compound & symmetry & case & experiment & method & result \\
\hline
cubic perovskite lanthanum titanium trioxide & - & - & volume 12.05 Å³/atom (diffraction) & r²SCAN & volume 12.2 A^3/atom \\
monoclinic cobalt monogermanide & No. 12 & +2.4% (001) biaxial strain, out-of-plane dimension fixed & - & LDA & average nearest-neighbor distance 2.376 Å; distance from cobalt to the closest atom in its first coordination shell 2.365 Å; longest Co–X distance (X = first-shell neighbor) 2.710 Å \\
monoclinic Fe$_2$Ge$_2$O$_7$ & No. 12 & - & - & r²SCAN & largest local spin magnetic moment μ$_{spin}$ 4.130 μ_B \\
orthorhombic TaOS & No. 65 & - & - & GGA-PBE & volume 15.6 A^3/atom \\